hexagonal LaSn3 (lanthanum tristannide) [P63/mmc, No. 194]; PBE; theoretical bandgap 0.0 eV; vs measured: LaSn3 (Pm-3m): band gap 0 eV (a metal, no gap)
MnPd3S4 [P-43n]; r2SCAN; theoretical bandgap 0.0 eV
monoclinic Na3Ag2CuC6N6 [C2/m, No. 12]; HSE06; theoretical bandgap 3.5 eV
cadmium germanium phosphide chalcopyrite, start: HSE06; GW (G₀W₀@HSE06); theoretical bandgap 1.8 eV; vs measured: band gap 1.72 eV
monoclinic PdCoLiF6 [C2/m, No. 12]; r2SCAN; theoretical bandgap 0.3 eV
alpha-tungsten hexachloride; HSE06; theoretical bandgap 2.6 eV
GaCsSe2-mC16, start: r²SCAN; GW (G₀W₀@r²SCAN); theoretical bandgap 4.3 eV
monoclinic BiBr (bismuth monobromide) [C2/m, No. 12]; HSE06; theoretical bandgap 1.1 eV
Na3LuI6 [C2]; r²SCAN+rVV10; theoretical bandgap 3.8 eV
monoclinic TiK3S4 [C2/m, No. 12]; HSE06; theoretical bandgap 1.6 eV
triclinic MnVP2O8F2 [P-1, No. 2]; r²SCAN+U; theoretical bandgap 1.5 eV
monoclinic Pb5O4S [P21/m, No. 11]; r²SCAN+rVV10; theoretical bandgap 1.5 eV